First-principles data

Crystal  Symmetry  measured  Method  Remark  Volume [Å³ per atom]
Sb5O7I  P21/c, monoclinic  volume 19.20 Å³/atom (diffraction)  revPBE+D3  -  18.4
wurtzite InN  P63mc  volume 15.39 Å³/atom (diffraction)  optB86b-vdW  -  15.8
alpha-quartz GeO2  P3121  volume 13.53 Å³/atom (diffraction)  revPBE+D3  -  13.6
NbI5 (niobium pentaiodide)  P-1, triclinic  volume 37.95 Å³/atom (diffraction)  optB88-vdW  -  38.8
LaTi2Al20  Fd-3m, cubic  volume 17.52 Å³/atom (298 K, diffraction)  DFT-r2SCAN  -  17.1
cesium silver indium chloride double perovskite  -  volume 28.68 Å³/atom (213 K, diffraction)  vdW-DF-cx  -  28.3
K2B4O7 (potassium tetraborate)  P-1, triclinic  volume 11.92 Å³/atom (diffraction)  MACE-MPA-0 (a learned potential that was trained on PBE), at its own relaxed structure and not DFT's  -  12.6
Sr2ZnSn2OS6  P-421m  -  revPBE  -  26.5
tetragonal rutile tin dioxide  -  volume 11.92 Å³/atom (diffraction)  optB88-vdW  -  12.4
InCl3  C2/m  -  B3LYP  it relaxed far from the starting structure  46.3
Ag2Mo2O7  P-1  volume 13.36 Å³/atom (diffraction)  r2SCAN+D4  -  13.0
L21 Pd2ZrAl  -  -  HSE06+D3  -  15.8
scheelite-type strontium molybdate  -  volume 14.71 Å³/atom (diffraction)  HSE06+D3  -  14.2
Ti4O7 (tetratitanium heptoxide)  P-1, triclinic  volume 10.60 Å³/atom (diffraction)  revPBE+D3  -  10.5
AgAuTe4  P2/c  volume 27.76 Å³/atom (diffraction)  BEEF-vdW  -  30.9
tetragonal tungsten disilicide  I4/mmm, tetragonal  volume 13.48 Å³/atom (diffraction)  PBE+D3  -  13.2